DFT results

| compound | space group | observed | method | atomic volume [Å³/atom] |
|---|---|---|---|---|
| LiNbO3 (lithium niobium oxide) | #12 | LiNbO3 (R3c): volume 10.62 Å³/atom (diffraction) | PBEsol | 11.9 |
| HfZrO4 | P21/c | - | PBEsol | 12.6 |